Computed values

Compound; Space group; measured; Theory; Remark; B0 [GPa]
RhSb2Se8; P-1; -; PET-OMAD-S (machine-learned potential); -; 46
Al4As3P; Pm-3m; -; PET-OMat-S (machine-learned potential); -; 85
SnBiSbTe4; R3m; -; LDA; -; 42
NbWCr2N2; P4/nmm; -; MACE-MPA-0 (machine-learned potential); -; 273
ScGaGeSiO7; P1; -; SevenNet-l3i5 (machine-learned potential); -; 136
Mg2HfSnO6; R3; -; PBEsol; -; 170
BaSrZrMnO6; Pmmm; -; PET-OMat-S (machine-learned potential); not the ground state; 137
In6Al2As5PSb2; Imm2; -; PET-MAD-S 1.6 (machine-learned potential); -; 55
HfTi2Ni3Sn3; Imm2; -; SevenNet-0 (machine-learned potential); -; 132
Ta2PbSiGe4; P-42m; -; PET-OMat-S (machine-learned potential); -; 63
RhCo; P63/mmc; -; PBEsol; -; 228
TiPdCdZn; Pmm2; -; PBEsol; -; 126
GaScAl2O6; R3; -; SevenNet-0 (machine-learned potential); -; 205
In2GaAlP4; Cm; -; PET-OMAD-S (machine-learned potential); -; 72
Al5PAs3Sb; Imm2; -; PBE; -; 66
rocksalt magnesium selenide; -; bulk modulus = 62.8 GPa (powder, energy-dispersive X-ray diffraction under pressure); SevenNet-0 (machine-learned potential); -; 68
Al3Ga3P2As3Sb; Cm; -; PET-MAD-S 1.6 (machine-learned potential); -; 68
YLuSe2F2; R-3m; -; PBE; -; 68
Al3Nb3N8; P-6; -; SevenNet-l3i5 (machine-learned potential); -; 134
ilmenite-type lithium tantalate; -; LiTaO3 (R3c): bulk modulus = 125.9 GPa (single crystal, 298 K, constant E, Reuss value from measured single-crystal elastic constants); vdW-DF2; -; 82
HfTa2C3; Immm; -; PBE; -; 295
InGaSeTe; P3m1; -; PBE+D3(BJ); -; 27
Li2KAgF4; I-4; -; PET-MAD-S 1.6 (machine-learned potential); -; 45
HfTaNbTiO8; Cmm2; -; SevenNet-l3i5 (machine-learned potential); -; 195